DFT results

Within DFT-PBEsol, AgCuSe4Y2 (Pm) is found to have an average volume per atom of 23.7 Å³/atom. lead metastannate (PbSnO3) (P4/mbm) was studied in MACE-MPA-0 (machine-learned potential), where its average volume per atom equals 14.0 Å³/atom. When PbSnO3 (Fd-3m) is measured, the volume is 15.39 Å³/atom (diffraction). AlRhU (P-62m) was studied in PET-OMat-S (machine-learned potential), where its average volume per atom equals 18.7 Å³/atom. In the lab, AlRhU (P-62m) shows a volume of 18.79 Å³/atom (diffraction). Ta2Sn (I4/mmm) was studied in PET-OMat-S (machine-learned potential), where its average volume per atom equals 19.3 Å³/atom. Al6AsP5 (Cm) (uniaxial strain ε = -1% along [001]) was studied in GFN1-xTB (tight binding), where its average volume per atom equals 21.3 Å³/atom. Within r²SCAN+D3(BJ), C4H5N3O5 (P-1) (-3.6% biaxial strain parallel to (001)) is found to have an average volume per atom of 9.2 Å³/atom. As measured, unstrained C4H5N3O5 (P-1) has a volume of 9.84 Å³/atom (170 K, diffraction). Within DFT-PBEsol, Ba2CdZn (Imm2) is found to have an average volume per atom of 32.2 Å³/atom. Within DFT-PBEsol, V5Nb3 (P4/mmm) is found to have an average volume per atom of 14.7 Å³/atom. Within r²SCAN+D3(BJ), C8H6Br4 (P-1) is found to have an average volume per atom of 14.6 Å³/atom. Experimentally, it has a volume of 14.70 Å³/atom (100 K, diffraction). Within DFT-r2SCAN, AgAuIn4Yb2 (Amm2) (uniaxial strain ε = +3% along [010]) is found to have an average volume per atom of 23.6 Å³/atom. Within vdW-DF2, CsNaP2Zn2 (P4mm) is found to have an average volume per atom of 26.3 Å³/atom. Within DFT-PBEsol, Al3As4Ga4N3 (Imm2) (+1% biaxial strain parallel to (010)) is found to have an average volume per atom of 17.1 Å³/atom.